Simulation summary

* copper (Fm-3m, #225), +1.6% uniaxial strain along [111]: GFN1-xTB (tight binding) atomic volume 14.0 Å^3/atom [experimental value: unstrained Cu (Fm-3m): volume 11.81 Å³/atom (diffraction)]
* HfTiN2 (P4/mmm, #123): DFT (r2SCAN) atomic volume 10.6 Å^3/atom
* BaCuF4 (Cmc21, #36), +1% uniaxial strain along [100]: PET-OMat-S (machine-learned potential) atomic volume 15.2 Å^3/atom [experimental value: unstrained BaCuF4 (Cmc21): volume 14.46 Å³/atom (diffraction)]
* Li2TaNbO6 (R3, #146), +1.2% uniaxial strain along [0001]: DFT (LDA) atomic volume 10.3 Å^3/atom
* Mo4SSeTe6 (Pm, #6), -0.5% uniaxial strain along [010]: MACE-MPA-0+D3(BJ) (machine-learned potential) atomic volume 23.2 Å^3/atom
* sulvanite copper niobium sulfide (P-43m, #215): DFT (r2SCAN) atomic volume 20.6 Å^3/atom [experimental value: volume 20.80 Å³/atom (294 K, diffraction)]
* Pt5Co4Pd (P4/m, #83): DFT (PBEsol) atomic volume 13.5 Å^3/atom
* tetragonal perovskite barium titanate, -0.75% biaxial strain in the (001) plane: DFT (PBEsol) atomic volume 12.6 Å^3/atom [experimental value: unstrained BaTiO3 (P4mm): volume 12.85 Å³/atom (diffraction)]
* Ni5Ge3 (C2/c, #15), +2% uniaxial strain along [001]: DFT (LDA) atomic volume 11.7 Å^3/atom
* CaH12O6Br2 (P321), +1% uniaxial strain along [0001]: DFT (PBEsol) atomic volume 10.4 Å^3/atom [experimental value: unstrained CaH12O6Br2 (P321): volume 11.04 Å³/atom (diffraction)]
* dimanganese arsenide (P4/nmm, #129), no spin: DFT (PBEsol) atomic volume 12.1 Å^3/atom [experimental value: Mn2As (P4/nmm): volume 14.86 Å³/atom (diffraction)]
* Ge3Si3N8 (P-6, #174): DFT (r2SCAN) atomic volume 11.3 Å^3/atom
* WGeO4 (Pnna, #52), +0.5% biaxial strain in the (010) plane: DFT (PBE) atomic volume 13.8 Å^3/atom
* La2Cu2ZnSn (Pc, #7): DFT (PBEsol) atomic volume 22.0 Å^3/atom
* Mn2HgCd (Fm-3m): MACE-MPA-0 (machine-learned potential) atomic volume 17.9 Å^3/atom
* HoCr2BP (Cmcm, #63): DFT (PBE) atomic volume 13.9 Å^3/atom
* Mg2GeSiO6 (R3, #146), -1% biaxial strain in the (0001) plane: rigid-ion Morse (force field) atomic volume 9.4 Å^3/atom
* 2H-tungsten disulfide (P63/mmc, #194): rVV10 atomic volume 18.6 Å^3/atom [experimental value: volume 17.68 Å³/atom (diffraction)]
* Cs2AuBiBr6 (P4/mmm), at 4 GPa: WC atomic volume 32.4 Å^3/atom
* Cr2OSI2 (Pmm2, #25): r²SCAN+rVV10 atomic volume 23.2 Å^3/atom
* corundum-type In2O3 (R-3c), +0.75% uniaxial strain along [11-20]: DFT (PBEsol) atomic volume 12.8 Å^3/atom [experimental value: unstrained In2O3 (R-3c): volume 12.61 Å³/atom (diffraction)]
* PtCoNi2Si8 (R3m), at 6 GPa: PET-OMat-S (machine-learned potential) atomic volume 13.4 Å^3/atom
* Cu2ZnTiS4 (I-4): DFT (PBE) atomic volume 19.3 Å^3/atom
* CsKCl2 (R-3m), +0.5% biaxial strain in the (0001) plane: DFT (PBE) atomic volume 38.1 Å^3/atom